monoclinic Zr₂ON₂ in C2/m was studied in BSE on r2SCAN, where its linear dichroism of the N K edge equals 2.20 Mb and its depth of the N K edge's first peak under the conduction band by the Bethe-Salpeter equation equals -1.0 eV.

Within r2SCAN, harmonic, rhombohedral Li₃BiS₃ in R-3 is found to have a lowest optical phonon at Γ (negative if imaginary) by r2SCAN of 49 cm⁻¹, a highest phonon at Γ without the LO shift by r2SCAN of 388 cm⁻¹, a lowest phonon among the waves that double the cell (negative if imaginary) by r2SCAN of 38 cm⁻¹, a most imaginary phonon (negative, or 0 if there is none) by r2SCAN of 0 cm⁻¹, a top of the phonon spectrum by r2SCAN of 422 cm⁻¹ and a mean phonon frequency by r2SCAN of 228 cm⁻¹.

Within r2SCAN+rVV10, the rhombohedral LiSbTe₂(01-15) surface in R-3m is found to have a surface energy of 0.40 J/m².

Fe2Co3Si in P-3m1 was studied in r2SCAN, with independent particles, where its film's extinction coefficient k at 193 nm equals 1.70, its film's refractive index n at 193 nm equals 1.97 and its thickness for an optical density of 3 at 193 nm equals 62 nm.

tetragonal Li₂PbGeS₄ in I-42m was studied in HSE06, where its computed band gap equals 3.06 eV. As measured, Li2PbGeS4 (I-42m) has a band gap of 2.41 eV.

Within r2SCAN+rVV10, hexagonal LuGaO₃ in P6₃cm is found to have a hydrostatic piezoelectric coefficient of 0.2 pC/N, a least principal strain coefficient in a field along the polar axis of -0.1 pC/N, a largest piezoelectric shear coefficient of 0.6 pC/N and a largest coupling of a shear thickness vibration of 0.0 %.

Within r2SCAN, tetragonal Ni₇InAs₂ in I4/mmm is found to have a shear modulus of 53 GPa and a Young's modulus of 144 GPa.

trigonal K₂Cd₂Si₂O₇ in P-31m was studied in PBE0, where its electronic permittivity equals 3.01, its lowest optical vibration at Γ equals 74 cm⁻¹ and its highest vibration at Γ, with the longitudinal shift equals 1045 cm⁻¹.

Within r2SCAN, from the optical spectrum, orthorhombic Tm₃Ni₂Ga₉ in Immm is found to have a plasma energy of the free electrons of 4.13 eV.

Within r2SCAN+rVV10, orthorhombic YAsTe in Pnma is found to have a density of 6.41 g/cm³, an energy above competing phases of -44 meV/atom and a cohesive energy of 4.68 eV/atom.

D022 TaNi3 in I4/mmm was studied in r2SCAN, where its net magnetic moment equals 0.00 μB per atom.

trigonal DyTh₃Pd₁₂ in P-3m1 was studied in r2SCAN, where its width of the hyperbolic range of photon energy equals 0.00 eV, its chroma C* equals 4, its lightness L* equals 75, its redness a* equals -1, its yellowness b* equals -3 and its least plasma energy over polarisations equals 3.01 eV.

spinel zinc gallium oxide in Fd-3m was studied in r2SCAN, where its bulk modulus equals 197 GPa. As measured, ZnGa2O4 (Fd-3m) has a bulk modulus of 233 GPa (spinel).

Within r2SCAN, the tetragonal Zr₃Rh(310) surface in I-42m is found to have a surface energy of 1.77 J/m².

alpha-BaZn₂As₂ was studied in r2SCAN+rVV10, where its net magnetic moment equals 0.00 μB per atom.

Within r2SCAN+rVV10, tetragonal ordered Mg₀.₂₅Cd₀.₂₅Zn₀.₅Te in I-42m is found to have a formation energy of -0.64 eV per atom.

Within Boltzmann equation in the hybrid HSE06, with Sn's mass set to 47.9, triclinic AgSnF₆ in P-1 (temperature: 300, mass of: Sn, mass: 47.9) is found to have a mean width of the phonons, as a share of their frequency, at 300 K by the Boltzmann equation in HSE06, with one element's mass changed of 6.41 %, a share of the lattice thermal conductivity that is tunnelling between modes at 300 K by the Boltzmann equation in HSE06, with one element's mass changed of 20.35 %, a share of the heat-carrying phonons' scattering that is by four-phonon collisions at 300 K by the Boltzmann equation in HSE06, with one element's mass changed of 36.3 % and a free path beyond which half of the heat is carried at 300 K by the Boltzmann equation in HSE06, with one element's mass changed of 4.5 nm.

CsSbO3 in R-3 was studied in HSE06+D3, where its computed band gap equals 4.58 eV.

Within r2SCAN+U, hexagonal indium manganite (MnInO₃) in P6₃cm is found to have a volume of 11.6 Å³ per atom.

cubic LiRu₂Si in Fm-3m was studied in r2SCAN, where its shear modulus equals 103 GPa and its Young's modulus equals 268 GPa.

Within HSE06, rhombohedral NaBi₂FeO₆ in R3 is found to have a free path beyond which half of the heat is carried at 300 K by the Boltzmann equation in HSE06 of 41.2 nm and a share of the heat-carrying phonons' scattering that is by four-phonon collisions at 300 K by the Boltzmann equation in HSE06 of 9.0 %.

Within PBEsol, cubic Nb₃Ni₂Si in Fd-3m is found to have a computed band gap of 0.00 eV.

cubic BaBi₃ in Pm-3m was studied in r2SCAN+rVV10, where its plasma frequency along a equals 6.28 eV, its plasma frequency along b equals 6.28 eV, its plasma frequency along c equals 6.28 eV and its highest plasma frequency of any direction equals 6.28 eV.

Within r2SCAN, tetragonal BaOsSi in P4/nmm is found to have a volume of 29.4 Å³ per atom.